Simulation summary

With WC, we obtain for Si [C2/m] (+2.4% biaxial strain in the (010) plane) a hole eff. mass (directional harmonic avg.) of 0.249 m₀. In the lab, unstrained Si (phase not stated) shows a hole mass of 0.16 m_e (smallest effective mass).
Calculations on Rh3Ni3Ru2Al8 [P4/mmm] with SCAN yield a density of states within about 0.4 eV of the Fermi energy of 0.321 states/eV per atom.
With r2SCAN+D3(BJ), we obtain for AgSbS16F6 [C2/c, no. 15] (external pressure of 0.5 GPa) (remark: without LO-TO splitting) a highest Γ-point phonon frequency of 648 1/cm.
With DFT (r2SCAN), we obtain for ordered In0.75Al0.25P0.5Sb0.5 [Amm2, no. 38] (-1% uniaxial deformation along [100]) a calculated minimum vertical band gap of 0.381 eV.
Calculations on α-BiFeO3 with r2SCAN+rVV10 yield an average volume per atom of 12.3 Å³ per atom. Experiment gives it a volume of 12.40 Å³/atom (10 K, diffraction).
Calculations on C12H12N2Te2 [P-1, no. 2] with HSE06+D3(BJ) yield a calculated energy gap of 2.14 eV.
With DFT (LDA), we obtain for Pt2ZnGa2 [P-3m1, no. 164] a heat of formation of -0.56 eV per atom.
Calculations on LaTaO4 [I41/a, no. 88] (external pressure of 5 GPa) with DFT-PBEsol yield a hole eff. mass (directional harmonic avg.) of 2.118 m₀.